{"compound": "LaGa2", "space_group": "P6/mmm", "method": "MS2", "density of states within about 0.2 eV of the Fermi level [states/eV per atom]": 0.516, "mean Fermi velocity [10⁵ m/s]": 4.930}
{"compound": "TaSiCSn", "space_group": "Pmm2", "system": "at 5 GPa", "method": "r2SCAN meta-GGA", "density of states within about 0.2 eV of the Fermi level [states/eV per atom]": 0.502, "mean Fermi velocity [10⁵ m/s]": 4.081}
{"compound": "ordered Cd0.5Zn0.5S", "space_group": "P6_3mc", "method": "DFT-LDA", "hole mass (harmonic mean over directions) [m_e]": 0.380}
{"compound": "HfTi2PbO6", "space_group": "R32", "method": "DFT (PBE)", "energy of formation [eV/atom]": -2.50}
{"compound": "GeSc2Te4", "space_group": "I-4m2", "method": "DFT (PBE)", "volume [Å³/atom]": 29.4}
{"compound": "marcasite-type RuAs2", "space_group": "Pnnm", "method": "GW (G0W0@PBE)", "calculated band gap [eV]": 0.81, "observed": "optical gap = 0.8 eV (powder, 295 K, approximate, diffuse reflectance)"}
{"compound": "Ruddlesden–Popper Ti2Sr3O7", "space_group": "I4/mmm", "system": "uniaxial strain ε = -0.8% along [110]", "method": "rigid-ion Morse (force field)", "volume [Å³/atom]": 13.1, "observed": "unstrained Ti2Sr3O7 (I4/mmm): volume = 12.92 Å³/atom (diffraction)"}
{"compound": "Ca2KCsSb2", "space_group": "Pmmm", "method": "PET-MAD-S 1.6 (machine-learned potential)", "remark": "without LO-TO splitting", "top optical phonon [cm-1]": 180}
{"compound": "Hf3Ge3N8", "space_group": "R3", "method": "DFT (PBE)", "volume [Å³/atom]": 13.7}
{"compound": "Cd3SSeTe", "space_group": "Imm2", "method": "DFT (PBEsol)", "mean electron mass [m_e]": 0.06}
{"compound": "MgZn2O3", "space_group": "Cm", "system": "Cm order with 39% unlike pairs", "method": "HSE06@PBE", "calculated smallest direct gap [eV]": 3.416, "observed": "MgZn2O3 (alloy, P63mc): band gap = 3.99 eV (film, optical transmission)"}
{"compound": "AlB3As4", "space_group": "Imm2", "method": "PBE+D3(BJ)", "volume [Å³/atom]": 19.0}
{"compound": "AlLaLu2O6", "space_group": "I4/m", "method": "r2SCAN+rVV10", "calculated smallest direct gap [eV]": 2.947}
{"compound": "AlInNSb", "space_group": "P3m1", "method": "PBE+D3(BJ)", "energy of formation [eV/atom]": -0.01}
{"compound": "Mo3W2Nb", "space_group": "C2/m", "method": "DFT-LDA", "lattice constant a [Å]": 9.941, "lattice constant b [Å]": 3.137, "lattice constant c [Å]": 6.283, "density [g/cm³]": 13.39, "mean distance to the nearest neighbour [Å]": 2.702, "β of the conventional cell [°]": 108.7}
{"compound": "Ta5ZrC6", "space_group": "P-3m1", "system": "uniaxial strain ε = +1% along [11-20]", "method": "PET-OMat-S (machine-learned potential)", "volume [Å³/atom]": 11.5}
{"compound": "rhombohedral TiBaO3", "space_group": "R3m", "method": "SevenNet-l3i5 (machine-learned potential)", "energy of formation [eV/atom]": -3.09, "observed": "TiBaO3 (P4mm): formation enthalpy = -1659.8 kJ/mol (298 K)"}
{"compound": "ordered Ge1.5Si1.5N4", "space_group": "C2", "system": "ε_biax = -1% in the (100) plane", "method": "DFT (PBEsol)", "lattice constant a [Å]": 9.373, "lattice constant b [Å]": 6.572, "lattice constant c [Å]": 6.511, "density [g/cm³]": 4.754, "mean distance to the nearest neighbour [Å]": 1.758, "shortest distance from Si to its first shell of neighbours [Å]": 1.728}
{"compound": "GaInSeTe", "space_group": "R3m", "method": "PET-OMat-S+D3(BJ) (machine-learned potential)", "volume [Å³/atom]": 29.4}
{"compound": "ordered PtS0.5Se1.5", "space_group": "Pm", "method": "PBE+D3(BJ)", "lattice constant a [Å]": 4.787, "lattice constant b [Å]": 3.723, "lattice constant c [Å]": 6.449, "density [g/cm³]": 9.523, "mean distance to the nearest neighbour [Å]": 2.466}
{"compound": "GeCO4", "space_group": "C2", "system": "at 7.5 gigapascals", "method": "PET-OMAD-S (machine-learned potential)", "volume [Å³/atom]": 11.4}
{"compound": "Na2As2SnS6", "space_group": "P-3", "method": "DFT (PBEsol)", "hole mass (harmonic mean over directions) [m_e]": 1.009, "shear modulus (Hill average) [GPa]": 17.25, "Young's modulus (Hill average) [GPa]": 44.20, "elastic constant C11 [GPa]": 76.98, "elastic constant C12 [GPa]": 30.56}
{"compound": "ordered Sn0.5Ge0.5", "space_group": "I-4m2", "system": "at 6 gigapascals", "method": "PET-OMAD-S (machine-learned potential)", "volume [Å³/atom]": 20.9}
{"compound": "MoHfN2", "space_group": "P-6m2", "method": "PET-OMAD-S (machine-learned potential)", "elastic constant C44 [GPa]": 129.4, "Poisson's ratio (Hill average)": 0.311, "longitudinal speed of sound in a polycrystal [km/s]": 6.132, "transverse speed of sound in a polycrystal [km/s]": 3.211, "elastic Debye temperature [K]": 487.9}